- rhombohedral MgCdZn₂O₄ (space group R3m), biaxially strained by +3% in the (112̄0) plane: MACE-MPA-0 (machine-learned potential) average volume per atom 13.9 A^3/atom
- AlB2-type TaB₂, +2.4% uniaxial strain parallel to [112̄0]: r2SCAN average volume per atom 9.2 A^3/atom [measured: unstrained TaB2 (P6/mmm): volume = 8.93 Å³/atom (diffraction)]
- tetragonal NaAlSiSe₄ (space group I4̄): SCAN average volume per atom 26.0 A^3/atom
- monoclinic AlNbO4 (space group C2/m): PET-MAD-S 1.6+D3(BJ) (machine-learned potential) average volume per atom 11.7 A^3/atom
- spinel Ni₂GeO₄, +3% uniaxial strain parallel to [110]: MACE-MPA-0 (machine-learned potential) average volume per atom 10.5 A^3/atom
- tetragonal CdHgZnTe₃ (space group I4mm), 1 GPa: r2SCAN average volume per atom 26.4 A^3/atom
- cubic WAg₁₂ (space group Im3̄): PBEsol average volume per atom 17.2 A^3/atom
- rhombohedral Ga₄Si₃GeO₁₄ (space group R3̄m): HSE06 average volume per atom 8.9 A^3/atom